Within revPBE, a 2D form of ZrVSb$_2$Cl$_2$ is found to have a density of states within about 0.2 eV of the Fermi level of 0.590 states/eV per atom. Within DFT-PBEsol, monoclinic intermetallic CoNiAl$_2$ (P2$_1$) (under uniaxial strain of -1% in the [100] direction) is found to have a volume of 11.8 Å³/atom. Within MACE-MPA-0 (machine-learned potential), trigonal titanium zirconium carbide Ti$_3$Zr$_3$C$_4$ (P3m1) is found to have an energy of formation of -0.67 eV/atom. cubic zirconium cobalt phosphide ZrCoP (F$\bar{4}$3m) was studied in DFT-PBEsol, where its static permittivity equals 26.3. Within DFT-PBE, pyrochlore lutetium titanate (under an applied pressure of 8 GPa) is found to have a computed band gap of 2.64 eV. monoclinic HfZrS$_2$Se$_2$ (Pm) (under uniaxial strain of +0.8% in the [010] direction) was studied in PBE+D3(BJ), where its lattice constant a equals 5.895 Å, its lattice constant b equals 3.707 Å, its lattice constant c equals 6.344 Å, its density equals 5.891 g/cm³, its mean distance to the nearest neighbour equals 2.582 Å and its shortest distance from Zr to its first shell of neighbours equals 2.553 Å. Within DFT (r2SCAN), Mo5Si3 (P63/mcm) (-3% uniaxial strain along [0001]) is found to have a volume of 14.2 Å³/atom. When unstrained Mo5Si3 (I4/mcm) is measured, the volume is 14.17 Å³/atom (diffraction). skutterudite YOs$_4$P$_{12}$ was studied in MACE-MPA-0 (machine-learned potential), where its energy of formation equals -0.59 eV/atom. A 2D form of aluminum monoselenide was studied in DFT (LDA) (remark: doubtful), where its mean electron mass equals 0.49 m_e. Within DFT-PBEsol, tetragonal sodium platinum hydride Na$_2$PtH$_4$ (I4/mmm) (biaxial ε$_∥$ = +3%, (100) plane) (remark: doubtful) is found to have a hole mass (harmonic mean over directions) of 2.179 m_e. Zr4CN3 (Pm-3m) was studied in DFT (LDA), where its computed band gap equals 0.00 eV. rhombohedral indium gallium aluminum phosphide In$_2$GaAl$_2$P$_5$ (R3m) (biaxial ε$_∥$ = +1%, (10$\bar{1}$0) plane) was studied in HSE06+D3(BJ), where its computed smallest direct gap equals 1.879 eV. Within DFT-PBE, In2TiMoO6 (P4/mmm) is found to have a shear modulus (Hill average) of 71.48 GPa, a Young's modulus (Hill average) of 187.3 GPa, an elastic constant C11 of 286.2 GPa, an elastic constant C12 of 108.3 GPa, an elastic constant C13 of 109.3 GPa and an elastic constant C33 of 256.0 GPa. cubic perovskite cesium cadmium fluoride (Pm$\bar{3}$m) (biaxial ε$_∥$ = +2%, (001) plane) was studied in DFT-PBEsol, where its mean electron mass equals 0.40 m_e. orthorhombic Ti$_4$CN$_3$ (Pmmm) was studied in DFT-PBE (remark: doubtful: it includes the strain energy of another functional's geometry), where its energy of formation equals -1.54 eV/atom. orthorhombic MgCu$_2$SiSe$_4$ (Pmn2$_1$) (under uniaxial strain of -3% in the [100] direction) was studied in PET-OMat-S (machine-learned potential), where its energy relative to the unstrained cell equals 4.220 meV/atom and its uniaxial stress, positive in tension equals -1.983 GPa. tetragonal tin magnesium oxide SnMgO$_2$ (P4mm) was studied in r²SCAN+D3(BJ), where its density equals 4.218 g/cm³, its mean distance to the nearest neighbour equals 2.035 Å, its lattice constant a equals 3.815 Å, its lattice constant c equals 4.734 Å and its mean distance from the Mg site to its 4 nearest neighbours equals 1.984 Å. Within DFT-PBE, RuPdGe2 (P21) (+2.4% biaxial strain in the (001) plane) is found to have an energy relative to the unstrained cell of 7.028 meV/atom and a mean in-plane stress, positive in tension of 2.845 GPa. alpha-Sn (Fd-3m) was studied in RPBE, where its density of states within about 0.2 eV of the Fermi level equals 0.039 states/eV per atom. Within DFT-PBE, tetragonal intermetallic Fe$_4$RhCo$_3$ (P4/mmm) is found to have a density of states within about 0.2 eV of the Fermi level of 0.748 states/eV per atom, a spin polarisation near the Fermi level of -59.88 % and a largest spin moment on one atom of 2.858 μB. Within DFT (r2SCAN), AgFe11O17 (Cm) is found to have a net moment of 0.17 μB/atom. Within PBE+D3(BJ), trigonal WMo$_3$S$_4$Se$_4$ (P3m1) ([11$\bar{2}$0]–[1$\bar{1}$00] shear strain: +5.4%) (remark: doubtful: the gap is so narrow that the bands may be inverted) is found to have a mean electron mass of 0.64 m_e. Within PBE+D3(BJ), monoclinic tungsten molybdenum telluride W$_3$MoTe$_8$ (Pm) is found to have a volume of 24.4 Å³/atom. monoclinic ScGaBN$_3$ (Cm) was studied in DFT-PBEsol, where its density equals 4.577 g/cm³, its mean distance to the nearest neighbour equals 1.731 Å, its lattice constant a equals 10.16 Å, its lattice constant b equals 3.021 Å, its lattice constant c equals 4.366 Å and its β of the conventional cell equals 114.9 °. Within WC, tetragonal barium titanium ruthenium oxide Ba$_2$TiRuO$_6$ (P4/mmm) (ε$_{biax}$ = -1.5% in the (001) plane, all other strains zero) is found to have a density of states within about 0.2 eV of the Fermi level of 0.367 states/eV per atom. trigonal hafnium zirconium aluminum nitride HfZrAlN$_3$ (P3m1) was studied in DFT-PBE, where its density of states within about 0.2 eV of the Fermi level equals 0.165 states/eV per atom. monoclinic scandium aluminate (Cm) (under uniaxial strain of -2.4% in the [001] direction) was studied in DFT-PBEsol, where its mean electron mass equals 0.69 m_e. orthorhombic tungsten molybdenum sulfide WMo$_3$S$_8$ (Imm2) was studied in r²SCAN+rVV10, where its computed smallest direct gap equals 1.668 eV. Within DFT-PBE, CoPd3Bi4 (Cmc21) is found to have a largest spin moment on one atom of 0.980 μB. Pb2HfTiO6 (Pmm2) was studied in DFT (r2SCAN), where its lowest optical phonon at the zone centre (negative if imaginary) equals -27.08 cm⁻¹. orthorhombic cobalt manganese iron sulfide CoMnFeS$_4$ (Imma) was studied in DFT-PBE (remark: not the ground state), where its density of states within about 0.4 eV of the Fermi level equals 0.814 states/eV per atom, its spin polarisation near the Fermi level equals -37.96 % and its largest spin moment on one atom equals 2.776 μB. Within DFT (LDA), orthorhombic intermetallic Fe$_9$PtPd$_2$ (Cmmm) is found to have a density of states within about 0.4 eV of the Fermi level of 1.405 states/eV per atom, a spin polarisation near the Fermi level of -13.97 % and a largest spin moment on one atom of 2.468 μB.